sodium zinc aluminum selenide NaZn₂AlSe₄ [I4̄2m, tetragonal] by r2SCAN+rVV10 shifted to the HSE06 gap => refractive index n (λ → ∞) 2.30, high-frequency dielectric constant ε∞ 5.28, index of refraction at 589 nm 2.43, zero-frequency electronic birefringence Δn(0) 0.021, birefringence at 589 nm 0.013, direct absorption edge (α = 1 μm⁻¹) 2.84 eV
potassium lanthanum scandium sulfide K₃La₂ScS₆ [C2/m, monoclinic] by r2SCAN+rVV10 shifted to the HSE06 gap => refractive index n (λ → ∞) 2.18, high-frequency dielectric constant ε∞ 4.74, index of refraction at 589 nm 2.29, zero-frequency electronic birefringence Δn(0) 0.123, birefringence at 589 nm 0.157, Abbe number (νd) 13
Rb2CaNpTe4 [P2/m] by r2SCAN+rVV10 shifted to the HSE06 gap => refractive index n (λ → ∞) 2.47, high-frequency dielectric constant ε∞ 6.12, index of refraction at 589 nm 2.73, zero-frequency electronic birefringence Δn(0) 0.281, birefringence at 589 nm 0.535, direct absorption edge (α = 1 μm⁻¹) 1.46 eV
KAsO₃ [P2₁2₁2₁, orthorhombic] by r2SCAN shifted to the HSE06 gap => refractive index n (λ → ∞) 1.59, high-frequency dielectric constant ε∞ 2.54, index of refraction at 589 nm 1.61, zero-frequency electronic birefringence Δn(0) 0.067, birefringence at 589 nm 0.069, Abbe number (νd) 49
potassium manganese indium bromide K₃MnIn₃Br₈ [R3̄m, rhombohedral] by r2SCAN+U+rVV10 shifted to the HSE06 gap => refractive index n (λ → ∞) 1.89, high-frequency dielectric constant ε∞ 3.57, index of refraction at 589 nm 1.96, zero-frequency electronic birefringence Δn(0) 0.046, birefringence at 589 nm 0.053, Abbe number (νd) 16
Zr2ON2 [P1] by r2SCAN shifted to the HSE06 gap => refractive index n (λ → ∞) 2.57, high-frequency dielectric constant ε∞ 6.59, index of refraction at 589 nm 2.70, zero-frequency electronic birefringence Δn(0) 0.042, birefringence at 589 nm 0.054, Abbe number (νd) 16
TiVCl6 [P-31m] by r2SCAN+U+rVV10 shifted to the HSE06 gap => refractive index n (λ → ∞) 2.27, high-frequency dielectric constant ε∞ 5.14, zero-frequency electronic birefringence Δn(0) 0.789, birefringence at 589 nm 1.806, direct absorption edge (α = 1 μm⁻¹) 1.49 eV, theoretical excess of the optical onset over the energy gap 0.02 eV
LiSb₂F₇ [Pnma, orthorhombic] by r2SCAN+rVV10 shifted to the HSE06 gap => refractive index n (λ → ∞) 1.66, high-frequency dielectric constant ε∞ 2.75, index of refraction at 589 nm 1.68, zero-frequency electronic birefringence Δn(0) 0.092, birefringence at 589 nm 0.104, Abbe number (νd) 37
Rb2CaPu3O12 [C2] by r2SCAN shifted to the HSE06 gap => refractive index n (λ → ∞) 2.07, high-frequency dielectric constant ε∞ 4.30, index of refraction at 589 nm 2.22, zero-frequency electronic birefringence Δn(0) 0.147, birefringence at 589 nm 0.306, direct absorption edge (α = 1 μm⁻¹) 2.66 eV
strontium lanthanum aluminum sulfide SrLaAlS₄ [P2₁/m, monoclinic] by r2SCAN shifted to the HSE06 gap => refractive index n (λ → ∞) 2.26, high-frequency dielectric constant ε∞ 5.11, index of refraction at 589 nm 2.36, zero-frequency electronic birefringence Δn(0) 0.048, birefringence at 589 nm 0.042, Abbe number (νd) 17
rubidium uranium sulfide Rb₄US₅ [I4/m, tetragonal] by r2SCAN+rVV10 shifted to the HSE06 gap => refractive index n (λ → ∞) 2.00, high-frequency dielectric constant ε∞ 4.01, index of refraction at 589 nm 2.31, zero-frequency electronic birefringence Δn(0) 0.063, birefringence at 589 nm 0.333, direct absorption edge (α = 1 μm⁻¹) 2.32 eV
RbNaYCl5 [C2/c] by r2SCAN+rVV10 shifted to the HSE06 gap => refractive index n (λ → ∞) 1.61, high-frequency dielectric constant ε∞ 2.61, index of refraction at 589 nm 1.64, zero-frequency electronic birefringence Δn(0) 0.019, birefringence at 589 nm 0.021, Abbe number (νd) 42
cesium thallium scandium sulfide CsTlSc₂S₄ [P6̄m2, hexagonal] by r2SCAN shifted to the HSE06 gap => refractive index n (λ → ∞) 2.50, high-frequency dielectric constant ε∞ 6.26, index of refraction at 589 nm 2.68, zero-frequency electronic birefringence Δn(0) 0.006, birefringence at 589 nm 0.002, direct absorption edge (α = 1 μm⁻¹) 3.17 eV
magnesium tantalum niobium oxide MgTaNbO₆ [P2₁2₁2, orthorhombic] by r2SCAN shifted to the HSE06 gap => refractive index n (λ → ∞) 2.09, high-frequency dielectric constant ε∞ 4.37, index of refraction at 589 nm 2.14, zero-frequency electronic birefringence Δn(0) 0.083, birefringence at 589 nm 0.090, Abbe number (νd) 33
strontium magnesium cobalt oxide SrMg₁₄CoO₁₆ [Pmmm, orthorhombic] by r2SCAN+U shifted to the HSE06 gap => refractive index n (λ → ∞) 1.73, high-frequency dielectric constant ε∞ 3.00, index of refraction at 589 nm 1.75, zero-frequency electronic birefringence Δn(0) 0.021, birefringence at 589 nm 0.023, Abbe number (νd) 57
lanthanum manganese chromium oxide La₂MnCrO₆ [P1̄, triclinic] by r2SCAN+U shifted to the HSE06 gap => refractive index n (λ → ∞) 2.19, high-frequency dielectric constant ε∞ 4.81, index of refraction at 589 nm 2.26, zero-frequency electronic birefringence Δn(0) 0.080, birefringence at 589 nm 0.095, direct absorption edge (α = 1 μm⁻¹) 3.00 eV
Tl2Ni3PtS6 [P-3m1] by r2SCAN shifted to the HSE06 gap => refractive index n (λ → ∞) 3.33, high-frequency dielectric constant ε∞ 11.1, index of refraction at 589 nm 4.56, zero-frequency electronic birefringence Δn(0) 0.307, birefringence at 589 nm 0.317, direct absorption edge (α = 1 μm⁻¹) 1.98 eV
Li2TeO3 [P-1] by r2SCAN+rVV10 shifted to the HSE06 gap => refractive index n (λ → ∞) 1.83, high-frequency dielectric constant ε∞ 3.36, index of refraction at 589 nm 1.87, zero-frequency electronic birefringence Δn(0) 0.151, birefringence at 589 nm 0.169, Abbe number (νd) 28
C₄H₁₈N₂O₉P₂Zn [P1̄, triclinic] by r2SCAN+rVV10 shifted to the HSE06 gap => refractive index n (λ → ∞) 1.55, high-frequency dielectric constant ε∞ 2.39, index of refraction at 589 nm 1.56, zero-frequency electronic birefringence Δn(0) 0.021, birefringence at 589 nm 0.022, Abbe number (νd) 81
SrTaAsO₆ [P312, trigonal] by r2SCAN shifted to the HSE06 gap => refractive index n (λ → ∞) 1.88, high-frequency dielectric constant ε∞ 3.55, index of refraction at 589 nm 1.92, zero-frequency electronic birefringence Δn(0) 0.109, birefringence at 589 nm 0.121, Abbe number (νd) 38
yttrium osmium iodide Y₆OsI₁₀ [P1̄, triclinic] by r2SCAN+rVV10 shifted to the HSE06 gap => refractive index n (λ → ∞) 2.61, high-frequency dielectric constant ε∞ 6.83, index of refraction at 589 nm 2.76, zero-frequency electronic birefringence Δn(0) 0.277, birefringence at 589 nm 0.375, direct absorption edge (α = 1 μm⁻¹) 0.75 eV
C₁₂H₁₆N₂O₂S [P1̄, triclinic] by r2SCAN+rVV10 shifted to the HSE06 gap => refractive index n (λ → ∞) 1.71, high-frequency dielectric constant ε∞ 2.93, index of refraction at 589 nm 1.74, zero-frequency electronic birefringence Δn(0) 0.117, birefringence at 589 nm 0.134, Abbe number (νd) 30
barium strontium uranium nitride Ba₂SrU₃N₈ [R3m, rhombohedral] by r2SCAN shifted to the HSE06 gap => refractive index n (λ → ∞) 2.57, high-frequency dielectric constant ε∞ 6.61, index of refraction at 589 nm 2.80, zero-frequency electronic birefringence Δn(0) 0.359, birefringence at 589 nm 0.468, direct absorption edge (α = 1 μm⁻¹) 2.57 eV
C₇H₃Li₂NO₄ [C2/c, monoclinic] by r2SCAN+rVV10 shifted to the HSE06 gap => refractive index n (λ → ∞) 1.70, high-frequency dielectric constant ε∞ 2.89, index of refraction at 589 nm 1.73, zero-frequency electronic birefringence Δn(0) 0.330, birefringence at 589 nm 0.362, Abbe number (νd) 29
manganese gallium chloride MnGa₂Cl₈ [Pc, monoclinic] by r2SCAN+U+rVV10 shifted to the HSE06 gap => refractive index n (λ → ∞) 1.75, high-frequency dielectric constant ε∞ 3.07, index of refraction at 589 nm 1.78, zero-frequency electronic birefringence Δn(0) 0.037, birefringence at 589 nm 0.040, Abbe number (νd) 41
CrMoO4 [I41md] by r2SCAN+U shifted to the HSE06 gap => refractive index n (λ → ∞) 2.71, high-frequency dielectric constant ε∞ 7.32, index of refraction at 589 nm 3.14, zero-frequency electronic birefringence Δn(0) 0.068, birefringence at 589 nm 0.043, direct absorption edge (α = 1 μm⁻¹) 1.88 eV
Cs₄B₉S₉ [P1̄, triclinic] by r2SCAN shifted to the HSE06 gap => refractive index n (λ → ∞) 1.92, high-frequency dielectric constant ε∞ 3.70, index of refraction at 589 nm 1.98, zero-frequency electronic birefringence Δn(0) 0.014, birefringence at 589 nm 0.016, Abbe number (νd) 23
TeO2 [Ima2] by r2SCAN shifted to the HSE06 gap => refractive index n (λ → ∞) 2.10, high-frequency dielectric constant ε∞ 4.40, index of refraction at 589 nm 2.18, zero-frequency electronic birefringence Δn(0) 0.236, birefringence at 589 nm 0.287, Abbe number (νd) 18; vs expt.: TeO2 (alpha, tetragonal paratellurite, P41212): electronic permittivity = 5.38 (single crystal, along c, 300 K, FT-IR reflectance); TeO2 (phase not stated): refractive index = 2.35 (visible); TeO2 (tellurite, Pbca): size of the birefringence = 0.35 (single crystal, at 671 nm)
barium magnesium hydride Ba₂Mg₇H₁₈ [P1̄, triclinic] by r2SCAN shifted to the HSE06 gap => refractive index n (λ → ∞) 1.92, high-frequency dielectric constant ε∞ 3.68, index of refraction at 589 nm 1.98, zero-frequency electronic birefringence Δn(0) 0.013, birefringence at 589 nm 0.014, Abbe number (νd) 22
Ba₂P₂O₇ [Amm2, orthorhombic] by r2SCAN shifted to the HSE06 gap => refractive index n (λ → ∞) 1.62, high-frequency dielectric constant ε∞ 2.62, index of refraction at 589 nm 1.63, zero-frequency electronic birefringence Δn(0) 0.011, birefringence at 589 nm 0.011, Abbe number (νd) 73
Rb2Ni2PtS4 [Fmmm] by r2SCAN shifted to the HSE06 gap => refractive index n (λ → ∞) 2.43, high-frequency dielectric constant ε∞ 5.93, index of refraction at 589 nm 2.72, zero-frequency electronic birefringence Δn(0) 0.177, birefringence at 589 nm 0.041, direct absorption edge (α = 1 μm⁻¹) 2.37 eV
holmium selenide Ho₂Se₃ [Fddd, orthorhombic] by r2SCAN+rVV10 shifted to the HSE06 gap => refractive index n (λ → ∞) 2.56, high-frequency dielectric constant ε∞ 6.56, index of refraction at 589 nm 2.81, zero-frequency electronic birefringence Δn(0) 0.010, birefringence at 589 nm 0.007, direct absorption edge (α = 1 μm⁻¹) 2.74 eV